Simulation summary

Within GFN1-xTB (tight binding), GeSi5 (space group I-4m2) (-2% uniaxial strain along [110]) is found to have an E(ε) − E(0) of 2.390 meV atom⁻¹ and a uniaxial stress σ (positive in tension) of -1.678 GPa.
Ca4N2HI (space group R-3m) was studied in r2SCAN, where its cell volume per atom equals 19.3 Å³/atom.
Within PBEsol, V₇Cr (space group I4/mmm, tetragonal) (+1.5% biaxial strain in the (001) plane) is found to have a cell volume per atom of 12.9 Å³/atom.
Experimentally, unstrained Ba3V2O8 (R-3m) has an optical gap of 3.57 eV (powder, diffuse reflectance edge). Within PBEsol, palmierite-type barium orthovanadate (-1% biaxial strain in the (0001) plane) is found to have a calculated E_gap of 3.78 eV.
Ni₃In₂Se₂ (space group R3̄m, rhombohedral) (-2.25% biaxial strain in the (11-20) plane, other dimensions held) was studied in HSE06, where its calculated E_gap equals 0.00 eV.
Within HSE06, wolframite-type scandium orthotantalate (+0.75% biaxial strain in the (010) plane) is found to have a lowest optical-branch frequency at the BZ center (negative for an imaginary mode) of 116.5 cm^-1.
Within r2SCAN, CsYSe₂ (space group R3m, rhombohedral) (remark: doubtful) is found to have a hole effective mass (harmonic mean over directions) of 0.574 m_e.
Mg₅CdTe₆ (space group P31m, trigonal) was studied in PET-OMAD-S (machine-learned potential), where its cell volume per atom equals 33.5 Å³/atom.
2H-copper aluminum dioxide (+1.6% biaxial strain in the (10-10) plane) was studied in mBJ, where its calculated E_gap equals 2.01 eV.
Within LDA, K2VI3F (space group Immm) is found to have a cell volume per atom of 29.1 Å³/atom.
Ti₆Nb₂MoNi₃ (space group Cmmm, orthorhombic) was studied in HSE06, where its calculated E_gap equals 0.00 eV.
Within PBEsol, CdGaAsS (space group R3m, rhombohedral) is found to have a compression modulus of 66 GPa.
TaRu5Si4 (space group P4/mmm) was studied in PBEsol, where its VRH shear modulus G equals 95.63 GPa, its Hill Young's modulus EH equals 257.3 GPa, its elastic stiffness coefficient c11 equals 496.4 GPa, its elastic stiffness coefficient c12 equals 154.0 GPa, its elastic stiffness coefficient c13 equals 190.3 GPa and its elastic stiffness coefficient c33 equals 430.4 GPa.
Within PBEsol, Cu4TiTe4 (space group I-42m) is found to have a lowest optical-branch frequency at the BZ center (negative for an imaginary mode) of 61.76 cm^-1.
Within r2SCAN+rVV10, Sr₂CrNbO₆ (space group C2/m, monoclinic) (remark: not the ground state) is found to have an electron band mass of 0.62 m_e.
Within PBEsol+D3(BJ), orthorhombic mercury monoxide (-1% biaxial strain in the (001) plane) (remark: doubtful: it relaxed to a cell whose proportions differ from the given one's by over 8%; without LO-TO splitting) is found to have an ω_max(Γ) of 444 cm^-1.
Within HSE06+D3(BJ), Ti2S3Se (space group P-3m1) (on the lattice of Hf2S3Se) is found to have a calculated lowest direct bandgap of 0.845 eV.
Within PET-OMAD-S (machine-learned potential), Hg₂SnSiAs₄ (space group I4̄, tetragonal) is found to have a compression modulus of 59 GPa.
Within r2SCAN+D3(BJ), ZnIn2ZrN4 (space group I-4) is found to have a static dielectric constant of 12.2.
ordered Ta₀.₅Nb₀.₅ (space group Fd3̄m, cubic) was studied in PET-OMat-S (machine-learned potential), where its lowest optical-branch frequency at the BZ center (negative for an imaginary mode) equals 122.8 cm^-1.
Within LDA, SrOBr (space group C2/m, monoclinic) (on the lattice of CaOBr) (remark: without LO-TO splitting) is found to have an ω_max(Γ) of 926 cm^-1.
K2GaScO4 (space group P2/m) was studied in MACE-MPA-0 (machine-learned potential), where its cell volume per atom equals 13.4 Å³/atom.
Measurements on unstrained TiO2 (anatase, I41/amd) find a highest zone-centre phonon of 639 cm⁻¹ (powder, Raman). anatase titanium(IV) oxide (-0.8% uniaxial strain along [001]) was studied in GFN1-xTB (tight binding) (remark: without LO-TO splitting), where its ω_max(Γ) equals 533 cm^-1.
Within MACE-MPA-0 (machine-learned potential), Y₂PtZn (space group P4/mmm, tetragonal) is found to have a compression modulus of 79 GPa.